Simulation summary

[DFT (LDA)] Sn2PtS3Se3 (P3m1): calculated band gap = 0.2 eV
[vdW-DF] Co2PtNi (Pmma), pressurized to 8 GPa: net magnetization = 1.0 μ_B/atom
[DFT-PBEsol] CrZn3Se4 (P-43m), spins antiparallel between neighbouring (110) planes: near-Fermi-level density of states (DOS, window half-width ≈ 0.4 eV) = 0.550 states/eV per atom, largest on-site spin moment = 3.126 μ_B, energy referenced to the state obtained from a ferromagnetic (FM) initial guess = 49.43 meV per Cr atom
[r2SCAN+D3(BJ)] Ta2WNbSe8 (P-6m2): formation energy = -0.8 eV per atom
[PET-OMAD-S (machine-learned potential)] Ba2Se3 (P-1): formation energy = -1.6 eV per atom
[evGW@r2SCAN] Pb2SnHf3O9 (Cmmm): calculated band gap = 2.8 eV
[SOGGA] Ni2AuAl4 (R-3m): calculated band gap = 0.0 eV
[DFT (LDA)] Co3Zn4 (R-3m): DOS spin polarization near E_F = -56.47 %, largest on-site spin moment = 1.542 μ_B
[DFT-PBEsol] CoNi5Ge3 (Amm2): D_calc = 9.177 g/cm3, nearest-neighbor distance averaged over all atoms = 2.370 Å, cell parameter a = 2.775 Å, unit cell dimension b = 11.35 Å, c = 6.554 Å, mean Co-site bond distance (CN = 11) = 2.556 Å
[DFT-PBEsol] Sc4PtAu2Ga (R-3m), lattice parameters set to Sc4PtCu2Ga values: near-Fermi-level density of states (DOS, window half-width ≈ 0.2 eV) = 0.667 states/eV per atom, G_Hill = 47.16 GPa, VRH Young's modulus = 128.4 GPa, elastic stiffness c11 = 234.7 GPa, elastic stiffness c12 = 128.5 GPa, elastic stiffness c13 = 101.2 GPa
[hybrid DFT (HSE06)] Ba6Mn2N6O (R-3): formation energy = -0.7 eV per atom
[DFT (r2SCAN)] monoclinic NiCo2Se4: formation energy = -0.3 eV per atom
[DFT (r2SCAN)] zircon-type lanthanum vanadate, uniaxially strained by +2% along [100]: c = 6.520 Å, D_calc = 4.561 g/cm3, nearest-neighbor distance averaged over all atoms = 1.842 Å, minimum first-shell coordination distance d_min of O = 1.716 Å, largest O–ligand distance in the first coordination shell = 1.720 Å, ⟨ε_⊥⟩ = -0.311 %; vs observed: unstrained LaVO4 (I41/amd): a = 7.458, c = 6.542 Å (X-ray diffraction)
[DFT-PBEsol] Cd2SiGeO6 (R-3), 100% unlike-species pairs, R-3 ordering: formation energy = -1.8 eV per atom
[DFT (r2SCAN)] K2NaGeOF5 (I4mm), +1.5% biaxial strain parallel to (110): volume per atom = 14 Å^3/atom
[hybrid DFT (HSE06)] CaIn2GeCl6 (R3): calculated band gap = 4.4 eV